Ba2MnSe3 (Pnma): theory against experiment

Curie-Weiss temperature: calculated: r2SCAN -163 K | experiment: -150 K (from data above 300 K, magnetic susceptibility)
Volume: calculated: r2SCAN+rVV10 30.02 Å³/atom | experiment: 30.18 Å³/atom (diffraction)